Computed values

Calculations on Ba3HfTi2O9 [Amm2] with MACE-MPA-0+D3(BJ) (machine-learned potential) yield a formation energy from the elements of -3.42 eV per atom. With LDA, we obtain for Nb2SnTe6 [C2/m] a formation energy from the elements of -0.34 eV per atom. Calculations on monoclinic potassium aluminum niobium oxide (KAl$_2$NbO$_6$) [#15] with LDA (remark: doubtful: it includes the strain energy of another functional's geometry) yield a formation energy from the elements of -2.97 eV per atom. With SevenNet-0 (machine-learned potential), we obtain for rhombohedral Cd$_2$Hg$_3$S$_2$Te$_3$ [#160] a formation energy from the elements of -0.31 eV per atom. Calculations on Mg4AuZn3 [R-3m] with PET-MAD-S 1.6 (machine-learned potential) yield a formation energy from the elements of -0.23 eV per atom. Calculations on monoclinic vanadium selenide (V$_3$Se$_4$) [#12] with RPA@PBEsol (remark: doubtful: it includes the strain energy of another functional's geometry) yield a formation energy from the elements of -0.88 eV per atom. Calculations on monoclinic gallium aluminum nitride (Ga$_3$AlN$_4$) [#8] with r2SCAN yield a formation energy from the elements of -0.93 eV per atom. With r2SCAN, we obtain for YFeB [P4/nmm] (remark: doubtful: it includes the strain energy of another functional's geometry) a formation energy from the elements of -0.28 eV per atom. Calculations on rhombohedral Nb-Ni compound NbNi$_3$ [#166] with HSE06 (remark: doubtful: it includes the strain energy of another functional's geometry) yield a formation energy from the elements of -0.18 eV per atom. In experiments on NbNi3 (δ), the formation enthalpy is -130 kJ/mol. Calculations on chalcopyrite CdSiSb$_2$ with SCAN (remark: doubtful: it includes the strain energy of another functional's geometry) yield a formation energy from the elements of 0.07 eV per atom. Calculations on monoclinic rubidium antimonide (RbSb) [#14] with PBEsol yield a formation energy from the elements of -0.42 eV per atom. Experiment gives RbSb (P212121) a formation enthalpy of -100 kJ/mol, or -0.5182 eV/atom (298.15 K, National Bureau of Standards selected value). With PET-OMAD-S+D3(BJ) (machine-learned potential), we obtain for triclinic LiAgHgSnS$_3$Te [#1] a formation energy from the elements of -0.47 eV per atom. Calculations on monoclinic MgHgPb$_2$S$_2$Se$_2$ [#10] with PBEsol yield a formation energy from the elements of -0.58 eV per atom. Calculations on Ga2Te5 [Cmc21] with r2SCAN+D3(BJ) yield a formation energy from the elements of -0.28 eV per atom. With LDA, we obtain for NbPd2 [Immm] (remark: doubtful: it includes the strain energy of another functional's geometry) a formation energy from the elements of -0.46 eV per atom. Calculations on orthorhombic strontium tin oxide (SrSn$_2$O$_3$) [#63] with HSE06 yield a formation energy from the elements of -1.84 eV per atom. With HSE06, we obtain for monoclinic Zr-Fe-Cu compound Zr$_3$FeCu [#12] (remark: doubtful: it includes the strain energy of another functional's geometry) a formation energy from the elements of 0.18 eV per atom. Calculations on orthorhombic V-Mo compound VMo [#59] with PET-OMat-S (machine-learned potential) yield a formation energy from the elements of -0.09 eV per atom. With MACE-MPA-0 (machine-learned potential), we obtain for orthorhombic La-Pt-Ga compound LaPtGa$_2$ [#63] a formation energy from the elements of -0.93 eV per atom. Calculations on VRh [Cmmm] with r2SCAN+SOC yield a formation energy from the elements of -0.44 eV per atom. Calculations on orthorhombic Mg-Cd-Y-Cu compound Mg$_2$CdY$_3$Cu$_3$ [#38] with OFR2 yield a formation energy from the elements of -0.26 eV per atom. With PET-OMat-S+D3(BJ) (machine-learned potential), we obtain for tetragonal Hg$_5$SeTe$_4$ [#82] a formation energy from the elements of -0.10 eV per atom. With r2SCAN, we obtain for CeAu₄ZnGa [I4̄m2] (remark: doubtful: the cells may be in different spin or electronic states, so their differences needn't come from the stated change) a formation energy from the elements of -0.50 eV per atom. Calculations on tetragonal calcium lanthanum oxide (CaLa$_2$O$_2$) [#139] with MACE-MPA-0 (machine-learned potential) (remark: doubtful: it relaxed to a cell whose proportions differ from the given one's by over 8%) yield a formation energy from the elements of -2.35 eV per atom.